Formula & Space group & Case & experiment & Method & Remark & Result \\
\hline
SrBi12Sc10HfO36 & P1 & - & - & r2SCANh & - & net magnetization 0.0 μB per atom \\
Ti2SiN & P63/mmc & - & - & r²SCAN & - & average volume per atom 12 Å^3/atom \\
baddeleyite-type titanium dioxide & P21/c, No. 14 & - & TiO2 (anatase, I41/amd): smallest direct gap = 3.98 eV (experiment quoted from earlier work) & HSE06 & - & theoretical minimum direct energy gap 3.93 eV \\
NiBa4O5 & Immm, No. 71 & - & - & r²SCAN & - & theoretical minimum direct energy gap 0.57 eV \\
PuBO3 & R-3c & - & - & r²SCAN & - & shear modulus μ 33 GPa; elastic modulus 90 GPa \\
Ba2SrAs2 & P21/c & - & - & r2SCANh & - & net magnetization 0.0 μB per atom \\
CuPdVO6 & P42nm & neutral O vacancy, O-rich & - & r²SCAN & - & E_form 0.5 eV \\
PaNdO4 & P4/mmm, No. 123 & - & - & HSE06 & 4f levels left out & theoretical minimum direct energy gap 4.05 eV \\
SnPbSe2 & Cm, No. 8 & - & - & vdW-DF3-opt2 & - & net magnetization 0.0 μB per atom \\
(110) La27As26I surface & Pm-3m, No. 221 & - & - & r2SCAN+rVV10 & - & surface formation energy 0.8 J/m2 \\
Sc7HfV7O28(CO4) & Cm & - & - & r²SCAN & - & formation energy -3.0 eV/atom \\
ThCu2Bi6O8I2Cl6 & I4/mmm, No. 139 & - & - & HSE06+D3 & - & theoretical minimum direct energy gap 1.07 eV; theoretical electronic band gap Eg with SOC included 0.39 eV; crystallographic density Dx 7.88 g/cm^3; signed distance to the hull of all other phases (positive above) 24 meV/atom \\
rhombohedral germanium telluride & - & - & - & r2SCAN+rVV10 & - & net magnetization 0.0 μB per atom \\
Gd15PbO24 & P1, No. 1 & - & - & r²SCAN & - & compression modulus 139 GPa \\
HfSc22EuTe12S24 & Pmm2, No. 25 & - & - & r2SCANh & the magnetic order is undecided & net magnetization 0.1 μB per atom \\
Hg2Nd2Ba2H & I-4, No. 82 & - & - & a learned potential, on a structure that the potential relaxed and DFT didn't & - & MLIP-relaxed volume (no DFT relaxation) 30.30 Å^3/atom; MLFF formation energy E_form of the MLFF-optimised structure without DFT re-optimisation -0.453 eV/atom; ML-potential decomposition energy (negative if stable, structure relaxed by the potential and not by DFT) 59 meV/atom \\
RhCo3 & C2/m, No. 12 & - & - & r²SCAN & - & average volume per atom 12 Å^3/atom \\
TaBaO3 & P63/mmc, No. 194 & - & - & r²SCAN & - & shear modulus μ 75 GPa; elastic modulus 196 GPa \\
SnZn8Cd4Mg3Se16 & P-4m2, No. 115 & - & - & HSEsol & - & theoretical electronic band gap Eg with SOC included 0.66 eV; crystallographic density Dx 5.01 g/cm^3; signed distance to the hull of all other phases (positive above) 63 meV/atom \\
(001) Ir4LaRbGe2Si2 surface & P4/mmm, No. 123 & - & - & r²SCAN & - & vacuum work function 1.0 eV \\
(010) Al5Ni2Ge surface & P21/m, No. 11 & non-spin-polarized & - & r²SCAN & - & surface formation energy 1.2 J/m2 \\
stannite-type CoCu2SiS4 & - & - & - & HSE06 & - & theoretical bandgap energy 1.9 eV \\
Ga2La4AsN5 & C2/c, No. 15 & - & - & r2SCAN+rVV10 & - & formation energy -1.2 eV/atom \\
NaCaBiWO6 & R3 & - & - & r²SCAN & - & crystallographic density Dx 6.67 g/cm^3; signed distance to the hull of all other phases (positive above) 70 meV/atom; cohesive energy (E_coh) 5.31 eV/atom \\
brannerite-type CuV2O6 & C2/m & - & - & r2SCAN+U+rVV10 & - & net magnetization 0.0 μB per atom \\
(100) monoclinic Ta6S surface & - & - & - & r²SCAN & - & vacuum work function 3.8 eV \\
AlInCdGeP4 & I-4, No. 82 & start: r²SCAN & - & GW (G₀W₀@r2SCAN) & - & theoretical bandgap energy 1.9 eV \\
Zr2Nb3AlGeSi2 & P21 & - & - & r²SCAN & - & net magnetization 0.0 μB per atom \\
La2Cr2Co12Si3 & R-3m & (01-12) surface & - & r²SCAN & - & surface formation energy 1.5 J/m2 \\
Sc2Os & I4/mmm & - & - & r²SCAN & - & theoretical bandgap energy 0.0 eV \\
Mn2Sb2O7 & Fd-3m & - & - & r2SCAN+U & - & net magnetization 0.0 μB per atom \\
Rb2Mo3O10 (rubidium trimolybdate) & Pnma, No. 62 & - & - & r2SCAN+U+rVV10 & - & theoretical bandgap energy 3.4 eV \\